Calculated properties

SnSi2Ge3 [Imm2], (010) slab, 18.4 Å film with H-terminated surfaces by HSE06@PBE => calculated band gap 0.95 eV
TlBiSeTe [R3m], (11-20) surface, 4.4 Å film by r2SCAN meta-GGA => calculated band gap 1.46 eV
Ta2O5 [Cmmm], (010) slab, 6.6 Å thick layer by vdW-DF-cx => calculated band gap 1.75 eV; vs measured: bulk Ta2O5 (phase not stated): band gap = 4.0 eV (approximate)
CdP2 [Pna21], (010) slab, 8.2 Å thick layer by HSE06@PBE => calculated band gap 1.30 eV; vs measured: bulk CdP2 (P43212): band gap = 2.02 eV (single crystal, 293 K)
CaSn [Cmcm], (010) slab, 11.5 Å thick layer by DFT-LDA => calculated band gap 0.00 eV
CoNiSi4 [C2/m], (110) slab, 10.8 Å thick layer by DFT (PBE) => calculated band gap 0.00 eV
MgAl2 [P-3m1] by BLYP => calculated band gap 0.00 eV
TiWNi2 [P4/mmm] by DFT (PBEsol) => calculated band gap 0.00 eV